DFT results

compound & symmetry & system & theory & remark & result & experiment \\
\hline
Sb6Al2N7P & Cm & on the lattice of In6Al2N7P & DFT-PBE & - & average nearest-neighbour interatomic distance 2.087 Å; Sb-site bond distance averaged over the first neighbor shell 2.338 Å & - \\
2H-ScCuO₂ & P6₃/mmc & at 3 GPa & hybrid DFT (HSE06) & - & calculated minimum direct energy gap 3.881 eV & ScCuO2 (3-layer polytype, R-3m) at ambient pressure: optical gap 3.88 eV (powder, UV-vis absorption spectra) \\
GeSe & F-43m & - & DFT (LDA) & - & ΔH_f 0.1 eV per atom & GeSe (Pnma): formation enthalpy -50.3 kJ/mol (298.15 K) \\
HfTaAlC & P-3m1 & - & DFT (r2SCAN) & - & calculated bandgap energy 0.0 eV & - \\
Al7P3As4 & C2 & +2% biaxial strain in the (001) plane, other dimensions held & DFT-PBE & - & hole effective mass (harmonic mean over directions) 0.269 m_0; E(ε) − E(0) 9.216 meV atom⁻¹; avg. in-plane stress (+ = tension) 3.224 GPa & - \\
TaNbN₂ & P-6 & -3% (0001) biaxial strain & PW91 & - & N(E) within ~0.4 eV of E_F 0.125 states/eV per atom & - \\
ScIn₃O₆ & R3 & under biaxial strain of +1.6% in the (0001) plane, other dimensions fixed & LAK & doubtful & hole effective mass (harmonic mean over directions) 2.268 m_0 & - \\
YSc₂InN₄ & I4/mmm & uniaxial [100] strain of +0.75% & DFT-PBEsol & - & E(ε) − E(0) 0.564 meV atom⁻¹; uniaxial tensile stress (negative in compression) 2.066 GPa & - \\
WMoO₆ & P4cc & +0.5% (001) biaxial strain & DFT-PBEsol & - & E(ε) − E(0) 0.010 meV atom⁻¹; avg. in-plane stress (+ = tension) 0.713 GPa & - \\
PtCoNi₆ & P4/mmm & - & DFT-PBEsol & - & density 11.40 g/cm³; average nearest-neighbour interatomic distance 2.454 Å; a-axis lattice constant 3.544 Å; c-axis length 7.031 Å; average distance from the Pt site to its 12 nearest neighbors 2.540 Å & - \\
barium iron niobate & P4/mmm & -3% (001) biaxial strain & LDA+U & not the ground state & N(E) within ~0.2 eV of E_F 0.070 states/eV per atom; DOS spin polarization near E_F -11.75 %; highest spin moment of any atom 4.187 μB & - \\
NiAl₂ & P-3m1 & - & DFT-PBEsol & without LO-TO splitting & highest phonon wavenumber at q = 0 (without LO–TO splitting) 361 cm-1 & - \\
Sr2ZrSnO6 & P4mm & - & HSE06@PBE & - & calculated minimum direct energy gap 4.793 eV & - \\
Ga₄Se₃S & P3m1 & uniaxial [1-100] strain of -1% & PBEsol+D3(BJ) & - & hole effective mass (harmonic mean over directions) 0.245 m_0 & - \\
yttrium iodide & - & 2D slab & DFT-PBE & - & calculated bandgap energy 3.1 eV & - \\
nitinol & P4/nmm & - & PBEsol+SOC & - & N(E) within ~0.2 eV of E_F 1.244 states/eV per atom & - \\
GeSi₄C₄Sn & Imm2 & -1% (001) biaxial strain & DFT-PBE & - & a-axis lattice constant 3.091 Å; b-axis length 17.86 Å; c-axis length 4.684 Å; density 4.519 g/cm³; average nearest-neighbour interatomic distance 1.982 Å; minimum first-shell distance around C 1.873 Å & - \\
Ba₂PbSnF₈ & P4mm & - & PET-MAD-S 1.6+D3(BJ) (machine-learned potential) & without LO-TO splitting & highest phonon wavenumber at q = 0 (without LO–TO splitting) 475 cm-1 & - \\
GeSi3C3Sn & P3m1 & +1.6% uniaxial strain along [11-20], other dimensions held & revTPSS & - & N(E) within ~0.2 eV of E_F 0.126 states/eV per atom & - \\
ZrNb₃N₄ & R-3m & at 2 GPa & DFT-PBE & doubtful & N(E) within ~0.2 eV of E_F 0.457 states/eV per atom & - \\
rock-salt RbBr & Fm-3m & - & PBE+SOC & - & atomic volume 43 A^3/atom & volume 40.65 Å³/atom (diffraction) \\
InSbSe₃ & R3m & - & PBE+D3(BJ) & - & lowest zone-centre optic mode frequency (negative when imaginary) 47.25 cm-1 & - \\
Ti₃NbSi₂Ge₂ & Pmmm & at 4 GPa & DFT (r2SCAN) & - & largest Ti–ligand distance in the first coordination shell 2.948 Å; relative volume change -2.823 % & - \\
InAl₃N₄ & Cm & uniaxial [001] strain of -1% & DFT-PBEsol & doubtful & hole effective mass (harmonic mean over directions) 0.879 m_0 & - \\
Al2PAs & P-4m2 & +2% uniaxial strain along [110], other dimensions held & DFT-PBEsol & - & E(ε) − E(0) 3.066 meV atom⁻¹; uniaxial tensile stress (negative in compression) 2.328 GPa & - \\
V2W3C2N3 & Pm & - & SevenNet-l3i5 (machine-learned potential) & - & arithmetic mean of the Voigt and Reuss shear moduli 155.3 GPa; polycrystalline Young's modulus (Hill) 407.6 GPa; Hill-averaged Poisson ratio 0.312; longitudinal wave speed c_L in a polycrystal 6.865 km/s; transverse acoustic velocity v_T in polycrystalline form 3.585 km/s; θ_D from elastic constants 556.3 K & - \\
W₂MoS₃Se₃ & - & 2D slab, biaxially strained in plane by +2% & DFT-PBE & - & conduction-band effective mass 0.37 m_0 & - \\
Ruddlesden-Popper barium orthostannate & I4/mmm & +1.5% (110) biaxial strain & DFT-PBEsol & - & static k value 21 & - \\
strontium titanate & R3m & lattice fixed to that of BaTiO₃ & DFT (r2SCAN) & - & hole effective mass (harmonic mean over directions) 1.357 m_0 & - \\
Sn2Al & I4/mmm & -1.5% uniaxial strain along [110] & DFT-PBE & - & ⟨ε_⊥⟩ 1.121 % & - \\
LiCaGaAs₂ & P3m1 & -1.2% (0001) biaxial strain & DFT-PBEsol & without LO-TO splitting & highest phonon wavenumber at q = 0 (without LO–TO splitting) 395 cm-1 & - \\
GeSi₇ & C2/m & -0.75% (010) biaxial strain & DFT (r2SCAN) & - & E(ε) − E(0) 1.634 meV atom⁻¹; avg. in-plane stress (+ = tension) -1.667 GPa & - \\